First-principles data

| formula | space group | case | measured | method | remark | result |
|---|---|---|---|---|---|---|
| chalcopyrite ZnGeAs2 | I-42d | +3.6% biaxial strain in the (110) plane, other dimensions held | unstrained ZnGeAs2 (I-42d): highest zone-centre phonon 276 cm⁻¹ (room-temperature micro-Raman) | PET-OMat-S (machine-learned potential) | without LO-TO splitting | highest zone-center phonon 242 cm-1 |
| ordered K0.5Rb0.5GaF3 | P1 | - | - | vdW-DF2 | doubtful | hole mass (harmonic mean over directions) 6.380 m_e |
| Cs2RbKCl2F2 | P2/m | - | - | PET-MAD-S 1.6+D3(BJ) (machine-learned potential) | doubtful: the cell is unstable against strain in DFT | bulk modulus 19 GPa |
| Mg3AuN | Pm-3m | - | - | DFT (LDA) | - | density of states within about 0.2 eV of the Fermi level 0.272 states/eV per atom |
| CsRbSn2O3 | R-3m | -2.4% biaxial strain parallel to (10-10) | - | DFT (LDA) | without LO-TO splitting | highest zone-center phonon 687 cm-1 |
| VWS2Te2 | P3m1 | - | - | r2SCAN+rVV10 | - | density 7.079 g/cm³; mean distance to the nearest neighbour 2.498 Å; lattice constant a 3.371 Å; lattice constant c 13.21 Å; mean distance from the V site to its 3 nearest neighbours 2.354 Å |
| TiCu2Ir | Pmm2 | - | - | MACE-MPA-0 (machine-learned potential) | - | volume 14 Å³/atom |
| HfPdNiGa | F-43m | - | - | HISS | - | calculated band gap 0.0 eV |
| ZrSn2S4Se2 | Cm | - | - | DFT (LDA) | - | calculated smallest direct gap 0.710 eV |
| Ag3VSSe3 | R3m | - | - | DFT (LDA) | - | calculated band gap 0.6 eV |
| F | I4/m | at 1 GPa | - | PBEsol+D3(BJ) | - | lowest optical phonon at the zone centre (negative if imaginary) -75.75 cm⁻¹ |
| AgCu2SbTe4 | I-42m | - | - | DFT-PBEsol | - | lowest optical phonon at the zone centre (negative if imaginary) 38.92 cm⁻¹ |